Calculated properties

Compound; Space group; Case; Theory; Computed minimum vertical band gap [eV]; expt.
cubic spinel CdIn2O4; -; uniaxial strain ∥ [110]: +1.5%; PBE0@PBE; 3.022; -
3C-SiC; F-43m; +2% equibiaxial strain in (111); hybrid DFT (HSE06); 5.547; unstrained SiC (cubic, F-43m): smallest direct gap 6.0 eV (300 K)
Mg8S7Se; P3m1; uniaxial strain ∥ [1-100]: +0.5%; DFT (r2SCAN); 3.226; -
PbBiO2Cl; Cmcm; -; HSEsol; 2.890; optical gap 2.45 eV (at an unstated temperature, by diffuse reflectance, on a powder)